Calculated properties

Q: What does GFN1-xTB (tight binding) give for SnSi3 (Pmmn)?
A: The V/N is 24.2 Å3/atom.

Task: estimate the HSE06 result for tetragonal CaMgAu2 (P4/mmm, no. 123).
Answer: V/N 21.0 Å3/atom

Q: What does r2SCAN-L give for hexagonal LaNi2Ga (P6_3/mmc, no. 194)?
A: The V/N is 18.3 Å3/atom.

Q: What does PBEsol give for LaAu2GeSi (I4mm)?
A: The V/N is 19.7 Å3/atom.

Q: What does r2SCAN give for orthorhombic Mg2GeO4 (magnesium orthogermanate) (Imma, no. 74)?
A: The V/N is 10.2 Å3/atom.
Experiment gives Mg2GeO4 (Fd-3m) a volume of 10.01 Å³/atom (diffraction).

Q: What does PBEsol give for 2H-copper aluminum oxide (P6_3/mmc, no. 194) ((11-20) biaxial strain, ε = -1.2%)?
A: The V/N is 9.7 Å3/atom.
In experiments on unstrained CuAlO2 (P63/mmc), the volume is 9.99 Å³/atom (diffraction).

Q: What does r2SCAN give for ZnTe (F-43m) (+2.25% biaxial strain in the (111) plane)?
A: The V/N is 29.5 Å3/atom.
In experiments on unstrained ZnTe (F-43m), the volume is 28.22 Å³/atom (diffraction).

Q: What does PET-MAD-S 1.6+D3(BJ) (machine-learned potential) give for monoclinic ordered Cd0.25Hg0.75O (Pm, no. 6)?
A: The V/N is 15.2 Å3/atom.

Task: estimate the r2SCAN result for tetragonal Co2ZnSi2 (P4/mbm, no. 127).
Answer: V/N 11.4 Å3/atom

Q: What does PBEsol give for monoclinic PbHg2ZnSe4 (Pm, no. 6)?
A: The V/N is 27.8 Å3/atom.

Q: What does HISS give for orthorhombic Ti6Cd2Cu (Fmmm, no. 69) (+1.5% strain applied along the [010] axis)?
A: The V/N is 17.3 Å3/atom.

Task: estimate the PBEsol0 result for trigonal RbNiPF6 (P3, no. 143).
Answer: V/N 17.0 Å3/atom

Task: estimate the SevenNet-0 (machine-learned potential) result for tetragonal V3Rh2Pt (P4/mmm, no. 123).
Answer: V/N 13.9 Å3/atom

Q: What does PBEsol give for hexagonal K3P (potassium phosphide) (P6_3/mmc, no. 194) ((0001) biaxial strain, ε = +3.6%)?
A: The V/N is 36.5 Å3/atom.

Task: estimate the rVV10 result for tetragonal Hf3Se2 (I4/mmm, no. 139) (+1% strain applied along the [110] axis).
Answer: V/N 22.1 Å3/atom

Task: estimate the Stillinger-Weber (force field) result for rhombohedral ordered Cd0.5Hg0.5S (R3m, no. 160).
Answer: V/N 25.0 Å3/atom